orthorhombic SnCaO₃; BLYP; isotropic shear modulus 73.8 GPa; isotropic Young's modulus 187 GPa; isotropic Poisson's ratio 0.265; elastic constant C11 251 GPa; elastic constant C12 80.4 GPa; elastic constant C13 89.8 GPa [expt.: shear modulus = 88 GPa (powder, ultrasonic interferometry)]
hexagonal CrH (P6₃/mmc); SCAN; isotropic shear modulus 106 GPa; isotropic Young's modulus 233 GPa; isotropic Poisson's ratio 0.0973; elastic constant C11 229 GPa; elastic constant C12 13.8 GPa; elastic constant C13 42.6 GPa
AlB2-type MgB₂ (P6/mmm); r²SCAN; isotropic shear modulus 128 GPa; isotropic Young's modulus 300 GPa; isotropic Poisson's ratio 0.174; elastic constant C11 448 GPa; elastic constant C12 52.7 GPa; elastic constant C13 33.2 GPa [expt.: shear modulus = 115.6 GPa (polycrystal, 295 K, resonant ultrasound spectroscopy), Young's modulus = 273.5 GPa (ceramic, resonant ultrasound spectroscopy), Poisson's ratio = 0.183 (ceramic, resonant ultrasound spectroscopy)]
Mg₄₈Si₃₄O₁₄₇H₆₂ (Pm); GGA-PBE; isotropic shear modulus 36.3 GPa; isotropic Young's modulus 89.9 GPa; isotropic Poisson's ratio 0.239; elastic constant C11 62.2 GPa; elastic constant C12 11.0 GPa; elastic constant C13 13.3 GPa